DFT results

Compound, Space group, Case, observed, Theory, Remark, Maximum zone-center phonon frequency (no LO-TO splitting) [1/cm]
Ag5Nb, P4/mmm, -, -, r2SCAN meta-GGA, without LO-TO splitting, 184
Ca3Hf2O9Zr, Cmmm, -, -, SevenNet-l3i5 (machine-learned potential), without LO-TO splitting, 828
Ta2NbV3Mn6, Cmmm, "+3% biaxial strain in the (010) plane, other dimensions held", -, r2SCAN meta-GGA, without LO-TO splitting, 319
Cu3Ti, Pmmn, -, -, HSE06 hybrid DFT, without LO-TO splitting, 266
Ca2O4Zr, Pbam, -, -, SevenNet-l3i5 (machine-learned potential), without LO-TO splitting, 600
Zr2CoNi, P21/m, -, -, HSE06 hybrid DFT, without LO-TO splitting, 227
LiNbOsSi, F-43m, -, -, N12, without LO-TO splitting, 470
cubic perovskite FeO3Sr, -, -1.5% isotropic strain within the (110) plane, "unstrained FeO3Sr (cubic perovskite, Pm-3m): highest zone-centre phonon 559 cm⁻¹ (300 K, far-infrared ellipsometry)", SevenNet-0 (machine-learned potential), without LO-TO splitting, 492
Fe2InY3, P4/mmm, -, -, PET-OMat-S (machine-learned potential), without LO-TO splitting, 159
β-InSe, P63/mmc, -, highest zone-centre phonon 227 cm⁻¹ (micro-Raman at room temperature), r2SCAN+D3(BJ), without LO-TO splitting, 228
MgCd5S2Te4, P3m1, at 3 GPa, -, r2SCAN meta-GGA, without LO-TO splitting, 389
TiSi4C5, I-4, -, -, r2SCAN meta-GGA, without LO-TO splitting, 823
NTi2Zn, P63/mmc, [1-100] axis strained uniaxially by +2.4%, -, AM05, without LO-TO splitting, 639
CoGe2Ir, Pmn21, [010] axis strained uniaxially by -1%, -, HSE06 hybrid DFT, doubtful: it relaxed to a cell whose proportions differ from the given one's by over 8%; without LO-TO splitting, 312
AgCa3, P-6m2, -, -, HSE06 hybrid DFT, without LO-TO splitting, 153
NiAs-type NbS, -, [1-100] axis strained uniaxially by -2%, -, HISS, without LO-TO splitting, 403
ordered HfS1.5Se0.5, Pm, -0.75% isotropic strain within the (100) plane, -, rVV10, without LO-TO splitting, 314
InGaTe2, I4/mcm, -0.5% uniaxial strain along [100], -, MACE-MPA-0 (machine-learned potential), without LO-TO splitting, 209
BiMoN3, Pmc21, with the lattice vectors of YMoN3, -, r2SCAN meta-GGA, without LO-TO splitting, 943
Ga2LaSc, P4/mmm, [001] axis strained uniaxially by +0.5%, -, r2SCAN meta-GGA, without LO-TO splitting, 201
ordered InOI0.75Br0.25, Cm, -, -, rVV10, without LO-TO splitting, 562
BiK3O9Ta2, P-3m1, -, -, MACE-MPA-0 (machine-learned potential), without LO-TO splitting, 813
B3CNb2Zr4, C2, -, -, PET-OMAD-S (machine-learned potential), without LO-TO splitting, 606
O4Sc2Zn, R3m, at 12 GPa, -, DFT (PBEsol), without LO-TO splitting, 721